Simulation summary

At the GGA-PBEsol level, palladium copper telluride (PdCuTe4) (P2/m) shows an average volume per atom of 23.3 Å³ per atom.
According to r²SCAN, intermetallic PtAuAg2 (R-3m) (superlattice, 2/2 stacking) has an average volume per atom of 16.7 Å³ per atom.
According to GGA-PBEsol, titanium oxide (Ti6O) (P-31m) has an average volume per atom of 14.8 Å³ per atom. Experiment gives it a volume of 15.43 Å³/atom (diffraction).
According to MACE-MPA-0 (machine-learned potential), MgCdTe2 (Pmmm) (3 + 3 superlattice) has an average volume per atom of 28.0 Å³ per atom.
According to r²SCAN, Hg5 S1 Se1 Te4 Zn1 (P3m1) (superlattice, 2/2 stacking) has an average volume per atom of 31.7 Å³ per atom.
According to r²SCAN, Br1 Cl1 Cr1 F1 In1 (Pmm2) (superlattice, 2/2 stacking) has an average volume per atom of 22.3 Å³ per atom.
According to HSE, ordered Mg0.5Zn0.5S (P3m1) (superlattice, 2/2 stacking) has an average volume per atom of 21.3 Å³ per atom.
At the GGA-PBEsol level, yttrium scandium nitride (YScN2) (P4/mmm) (superlattice, 1/1 stacking) shows an average volume per atom of 12.8 Å³ per atom.
At the LDA level, hafnium silver nitride (Hf2AgN) (P6_3/mmc) shows an average volume per atom of 15.1 Å³ per atom.
At the SCAN level, intermetallic W3Pb (Pm-3n) shows an average volume per atom of 16.8 Å³ per atom.
According to PET-MAD-S 1.6+D3(BJ) (machine-learned potential), Ac1 F1 H1 I1 (R3m) has an average volume per atom of 22.7 Å³ per atom.
According to optB88-vdW, tetragonal SiS2 (I-42d) has an average volume per atom of 21.9 Å³ per atom. Experimentally, it has a volume of 21.34 Å³/atom (diffraction).
According to vdW-DF2, dimagnesium tricarbide (Mg2C3) (C2/m) has an average volume per atom of 11.3 Å³ per atom.
According to r²SCAN, intermetallic Ti3Pd (Pm-3n) has an average volume per atom of 16.0 Å³ per atom.
According to r²SCAN, niobium hemicarbide (Nb2C) (P-3m1) has an average volume per atom of 14.1 Å³ per atom.
At the SevenNet-0 (machine-learned potential) level, intermetallic Hf2MnIr (Fm-3m) shows an average volume per atom of 16.7 Å³ per atom.
At the r²SCAN level, TiNi2SiGe (I4mm) (1 + 1 superlattice) shows an average volume per atom of 13.3 Å³ per atom.
According to WC, intermetallic PdAl2 (Fm-3m) has an average volume per atom of 17.2 Å³ per atom.
According to LDA, intermetallic PdAu (R-3m) (superlattice, 4/4 stacking) has an average volume per atom of 15.5 Å³ per atom.
At the r²SCAN+rVV10 level, O2 Si1 Sn1 Sr6 (P4/mmm) (superlattice, 2/2 stacking) shows an average volume per atom of 26.0 Å³ per atom.
At the MEAM (force field) level, intermetallic MnFe2 (Fmmm) shows an average volume per atom of 11.9 Å³ per atom.
According to GGA-PBEsol, Si2Ge2N4SO (Cm) (1 + 1 superlattice) has an average volume per atom of 13.7 Å³ per atom.
At the SevenNet-0 (machine-learned potential) level, intermetallic Sc2Ni8ZnAu (P-4m2) (superlattice, 2/2 stacking) shows an average volume per atom of 13.1 Å³ per atom.
At the LDA level, intermetallic TaTiW2 (P4/mmm) (superlattice, 1/1 stacking) shows an average volume per atom of 15.6 Å³ per atom.